DFT results

PET-OMAD-S (machine-learned potential) run on Hg5S3Se2 (space group I-4m2) (remark: without LO-TO splitting) finished: highest phonon wavenumber at q = 0 (without LO–TO splitting) = 255 cm-1
PET-OMat-S (machine-learned potential) run on Li8TaO6 (space group R-3) (remark: without LO-TO splitting) finished: highest phonon wavenumber at q = 0 (without LO–TO splitting) = 677 cm-1
rigid-ion Morse (force field) run on rhombohedral ordered Ba0.5Sr0.5O (space group R-3m), +2.25% shear, axes [0001] and [11-20] (remark: without LO-TO splitting) finished: highest phonon wavenumber at q = 0 (without LO–TO splitting) = 438 cm-1
PBEsol run on trigonal ZnGeN2 (space group P3m1), biaxial ε∥ = +2.25%, (0001) plane (remark: without LO-TO splitting) finished: highest phonon wavenumber at q = 0 (without LO–TO splitting) = 748 cm-1; vs observed: unstrained ZnGeN2 (Pna21): highest zone-centre phonon = 785.9 cm⁻¹ (single crystal, polarized micro-Raman)
SevenNet-l3i5 (machine-learned potential) run on cubic Cu2NiBi (space group Fm-3m) (remark: without LO-TO splitting) finished: highest phonon wavenumber at q = 0 (without LO–TO splitting) = 120 cm-1
Stillinger-Weber (force field) run on trigonal Hg6SSe5 (space group P3m1) (remark: without LO-TO splitting) finished: highest phonon wavenumber at q = 0 (without LO–TO splitting) = 334 cm-1
PET-OMat-S (machine-learned potential) run on trigonal InAl2N3 (space group P3m1) (remark: without LO-TO splitting) finished: highest phonon wavenumber at q = 0 (without LO–TO splitting) = 766 cm-1
PET-OMat-S (machine-learned potential) run on hexagonal VNbN2 (space group P6_3/mmc) (remark: without LO-TO splitting) finished: highest phonon wavenumber at q = 0 (without LO–TO splitting) = 650 cm-1
PET-OMat-S (machine-learned potential) run on Ti7C3N4 (space group I4mm) (remark: without LO-TO splitting) finished: highest phonon wavenumber at q = 0 (without LO–TO splitting) = 620 cm-1
MACE-MPA-0 (machine-learned potential) run on orthorhombic PtNiGe (space group Amm2) (remark: without LO-TO splitting) finished: highest phonon wavenumber at q = 0 (without LO–TO splitting) = 262 cm-1
Stillinger-Weber (force field) run on trigonal ordered Hg0.5Zn0.5Te (space group P3m1), uniaxial [0001] strain of +1.5% (remark: without LO-TO splitting) finished: highest phonon wavenumber at q = 0 (without LO–TO splitting) = 264 cm-1
PW91 run on L10 PdZn, uniaxial [100] strain of -1% (remark: without LO-TO splitting) finished: highest phonon wavenumber at q = 0 (without LO–TO splitting) = 181 cm-1
MACE-MPA-0 (machine-learned potential) run on LuTlSSe (space group R3m) (remark: without LO-TO splitting) finished: highest phonon wavenumber at q = 0 (without LO–TO splitting) = 220 cm-1
PET-OMat-S (machine-learned potential) run on tetragonal WNi (space group P4/mmm), biaxial ε∥ = -1.2%, (001) plane (remark: without LO-TO splitting) finished: highest phonon wavenumber at q = 0 (without LO–TO splitting) = 222 cm-1
rVV10 run on SiS2-type BeCl2, +2% (100) biaxial strain, out-of-plane dimension fixed (remark: without LO-TO splitting) finished: highest phonon wavenumber at q = 0 (without LO–TO splitting) = 651 cm-1
LDA run on tetragonal ZrSiTe (space group P4/nmm) (remark: without LO-TO splitting) finished: highest phonon wavenumber at q = 0 (without LO–TO splitting) = 340 cm-1
PBEsol run on D022 NbAl3, +1.5% shear, axes [110] and [001] (remark: without LO-TO splitting) finished: highest phonon wavenumber at q = 0 (without LO–TO splitting) = 360 cm-1
PET-MAD-S 1.6+D3(BJ) (machine-learned potential) run on monoclinic InSe, biaxial ε∥ = +1.2%, (001) plane (remark: without LO-TO splitting) finished: highest phonon wavenumber at q = 0 (without LO–TO splitting) = 222 cm-1; vs observed: unstrained InSe (γ (3R), R3m): highest zone-centre phonon = 225 cm⁻¹ (single crystal, A1 nonpolar mode, Raman scattering)
PET-OMAD-S (machine-learned potential) run on tetragonal ordered Sc0.5In0.5N (space group P4/nmm) (remark: without LO-TO splitting) finished: highest phonon wavenumber at q = 0 (without LO–TO splitting) = 581 cm-1
r2SCAN run on tetragonal ordered Hf0.5Zr0.5N (space group P4/mmm), +1.6% (001) biaxial strain, out-of-plane dimension fixed (remark: without LO-TO splitting) finished: highest phonon wavenumber at q = 0 (without LO–TO splitting) = 511 cm-1
PBE run on GaAlAsSb (space group P3m1), +2.4% uniaxial strain along [1-100] (remark: without LO-TO splitting) finished: highest phonon wavenumber at q = 0 (without LO–TO splitting) = 340 cm-1
r2SCAN run on B1 CdO, uniaxial [110] strain of +1.6% (remark: without LO-TO splitting) finished: highest phonon wavenumber at q = 0 (without LO–TO splitting) = 285 cm-1; vs observed: unstrained CdO (rocksalt, Fm-3m): highest zone-centre phonon = 262 cm⁻¹ (infrared measurements)
rev-vdW-DF2 run on AlB2-type TiB2 (space group P6/mmm) (remark: without LO-TO splitting) finished: highest phonon wavenumber at q = 0 (without LO–TO splitting) = 877 cm-1
revTPSS run on rock-salt LuTe (space group Fm-3m) (remark: without LO-TO splitting) finished: highest phonon wavenumber at q = 0 (without LO–TO splitting) = 153 cm-1
r²SCAN+rVV10 run on 2H-MoTe2 (space group P63/mmc), +2% uniaxial strain along [11-20] (remark: without LO-TO splitting) finished: highest phonon wavenumber at q = 0 (without LO–TO splitting) = 291 cm-1; vs observed: unstrained MoTe2 (P63/mmc): highest zone-centre phonon = 290 cm⁻¹ (micro-Raman)
PBEsol run on tetragonal Hf2TiSiO8 (space group I-4m2) (remark: without LO-TO splitting) finished: highest phonon wavenumber at q = 0 (without LO–TO splitting) = 962 cm-1
PBE run on cubic Rb2HfCl6 (space group Fm-3m), fixed Cs2HfCl6 cell (remark: without LO-TO splitting) finished: highest phonon wavenumber at q = 0 (without LO–TO splitting) = 315 cm-1
PET-OMat-S (machine-learned potential) run on monoclinic CaZrMn4Si4 (space group C2/m) (remark: without LO-TO splitting) finished: highest phonon wavenumber at q = 0 (without LO–TO splitting) = 429 cm-1
PBEsol run on BaB6 (space group Pm-3m) (remark: without LO-TO splitting) finished: highest phonon wavenumber at q = 0 (without LO–TO splitting) = 1128 cm-1
PET-OMAD-S (machine-learned potential) run on SiGe (space group Imm2), -2.25% biaxial strain in the (100) plane (remark: without LO-TO splitting) finished: highest phonon wavenumber at q = 0 (without LO–TO splitting) = 499 cm-1; vs observed: Si0.5Ge0.5 (diamond-type random alloy, Fd-3m): highest zone-centre phonon = 490 cm⁻¹ (film, 300 K, Raman scattering)
PBEsol run on cubic In2Ge2O7, under 1.5 GPa pressure (remark: without LO-TO splitting) finished: highest phonon wavenumber at q = 0 (without LO–TO splitting) = 790 cm-1
PBE run on rhombohedral InBN2 (space group R-3m) (remark: without LO-TO splitting) finished: highest phonon wavenumber at q = 0 (without LO–TO splitting) = 619 cm-1